We ran GGA-PBE on the (1 0 0) surface of iridium palladium germanide IrPdGe (#129) (film thickness 9.7 Å) and found that its density of states within about 0.2 eV of the Fermi level is 0.620 states/eV per atom.
We ran PBEsol+D3(BJ) on a (10-10)-oriented wurtzite zinc monoxide surface (film thickness 5.6 Å) and found that its electron affinity is 4.4 eV. Experimentally, it has an electron affinity of 4.6 eV ((10-10) face).
We ran GGA-PBE on the neutral As vacancy (VAs) in SC16 gallium monoarsenide (32-atom cell, Ga-rich growth conditions) and found that its formation energy is 1.5 eV.
When a (0 0 1)-oriented HT-clinoenstatite magnesium metasilicate surface (film thickness 9.8 Å) is calculated with LDA, the electron affinity is 3.4 eV.
We ran GGA-PBE on the (0 0 1) surface of galena (lead monosulfide) (film thickness 6.0 Å) and found that its mean distance to the nearest neighbour is 2.692 Å, its distance between the film's outermost nuclei is 2.809 Å and its shortest distance between two atoms is 2.692 Å.
We ran GGA-PBE on a (1 0 0)-oriented Ga2S2Se surface (#44) (film thickness 3.7 Å) and found that its mean distance to the nearest neighbour is 2.262 Å, its distance between the film's outermost nuclei is 2.573 Å and its shortest distance between two atoms is 2.239 Å.
When a neutral As-on-In antisite defect (AsIn) in a sheet of LuInAsCl (36-atom simulation cell, with respect to the elemental phases) is calculated with r²SCAN (remark: doubtful: it includes the strain energy of another functional's geometry), the formation energy is 1.8 eV.
We ran GGA-PBEsol on Ti4C3N (#221) and found that its formation energy is -1.2 eV/atom.
When Rb2FCl (P4/mbm) is calculated with GGA-PBE, the formation energy is -2.2 eV/atom.
We ran rSCAN on Sn at the Ga position (SnGa) in β-HGaO2 (site fraction 1/8) (remark: doubtful: it includes the strain energy of another functional's geometry) and found that its substitution energy is 3.1 eV.
When Ta substituting for W in WMoO6 (P4mm) (1 in 4) is calculated with r²SCAN (remark: doubtful: the cell's symmetry or starting geometry may have kept it from a lower structure), the mean distance from the doped site to its 5 nearest neighbours is 1.936 Å.
We ran GGA-PBEsol on the indium aluminum selenide InAlSe3 (#161) and found that its lowest optical phonon at the zone centre (negative if imaginary) is 65.48 cm⁻¹.
We ran r²SCAN on a neutral C-on-Si antisite defect (CSi) in NbSiC2 (#186) (supercell of 32 atoms) and found that its density of states within about 0.4 eV of the Fermi level is 0.323 states/eV per atom.
When the (11-20) surface of Hf4C3N (R-3m) (4.9 Å film) is calculated with r²SCAN (remark: doubtful: it includes the strain energy of another functional's geometry), the surface energy is 3.9 J/m2.
We ran GGA-PBEsol on a neutral N vacancy (next to 4 Sc) in Sc2GaAlN4 (P3m1) (32-atom cell) and found that its largest spin moment on one atom is 0.134 μB.
We ran r²SCAN on Zr at the Nb position (ZrNb) in NbFeSb (niobium iron antimonide) (#216) (site fraction 1/8) (remark: doubtful: the moment doesn't fit the electron count, so bands are partly filled on this k-mesh) and found that its net spin moment of the cell is 0.782 μB and its largest spin moment on one atom is 0.269 μB.
When a (1 0 0)-oriented D022 tantalum trialuminide surface (#139) (film thickness 15.3 Å) is calculated with GGA-PBEsol, the calculated band gap is 0.0 eV. In experiments on bulk TaAl3 (I4/mmm), the band gap is 0 eV (metallic, no gap).
We ran r2SCAN0 on GeSc2Se2S2 (#44) and found that its calculated band gap is 2.3 eV.
When Al substituting for Sn in SnSi5 (C2/m) (1 in 6) is calculated with LDA, the calculated gap between filled and empty levels is 0.000 eV.
We ran PBE+D3 on Sb at the Se position (SbSe) (site 1 of 3) in Mg4Se3Te (#8) (biaxial ε∥ = -1.5% in (001) ∥ {10-11}_hex of the parent lattice, 8.33% Sb-doped) and found that its net spin moment of the cell is 1 μB and its largest spin moment on one atom is 0.541 μB.
We ran r²SCAN on Ga at the Ge position (GaGe) (site 2 of 5) in WGeSi (#8) (site fraction 1/15) and found that its lattice constant a is 7.997 Å, its lattice constant b is 4.620 Å, its lattice constant c is 12.22 Å, its mean distance from the doped site to its 10 nearest neighbours is 2.676 Å and its change in volume per atom is -0.044 %.
When the (100) surface of Au2Cu2InSn (I4mm) (4.0 Å film) is calculated with GGA-PBEsol, the mean distance to the nearest neighbour is 2.597 Å, the distance between the film's outermost nuclei is 2.503 Å and the shortest distance between two atoms is 2.516 Å.
When Ag at the Au position (AgAu) in A15 Ti3Au (site fraction 1/8) is calculated with WC, the density of states within about 0.4 eV of the Fermi level is 1.156 states/eV per atom.
We ran GGA-PBE on LaLuY2N3F3 (#6) and found that its mean distance from La to its 7 nearest neighbours is 2.464 Å and its mean distance from Lu to its 7 nearest neighbours is 2.404 Å.
We ran revPBE on W at the Zr position (WZr) in hafnium zirconium nitride HfZrN2 (#123) (doped at 1 in 8, biaxially strained by -0.8% in the (001) plane) (remark: doubtful: it includes the strain energy of another functional's geometry) and found that its substitution energy is 3.6 eV.
We ran GGA-PBEsol on a freestanding sheet of Hf2ZrSnSe4Te3S (remark: doubtful: the cell and its end members may not have kept one structure) and found that its energy of mixing from Hf2Zr2Se4Te3S and Hf2Sn2Se4Te3S as such sheets is 8.018 meV/atom.
We ran GGA-PBEsol on the cesium rubidium tin chloride CsRbSnCl6 (#216) and found that its volume is 30 Å³/atom.
We ran GGA-PBE on a film, in (101) orientation, of TiH2 (titanium(II) hydride) (around 8 Å in thickness) and found that its work function is 4.1 eV.
When a (10-10)-oriented 2H-zinc monosulfide surface (film thickness 9.8 Å) is calculated with GGA-PBEsol, the surface energy is 0.5 J/m2.
When a film, in (0001) orientation, of Ag (metallic silver) (around 7 Å in thickness) is calculated with GGA-PBE, the density of states within about 0.2 eV of the Fermi level is 0.279 states/eV per atom.
We ran SevenNet-0 (machine-learned potential) on the Pt-Hg-Ga-Pb compound PtHg2GaPb2 (#166) (remark: doubtful: it relaxed to a cell whose proportions differ from the given one's by over 8%) and found that its bulk modulus is 36 GPa.
When a neutral Al vacancy in ScAlN2 (R-3m) (28-atom cell, from the pure elements) is calculated with RPBE (remark: doubtful: it includes the strain energy of another functional's geometry), the formation energy is 7.4 eV.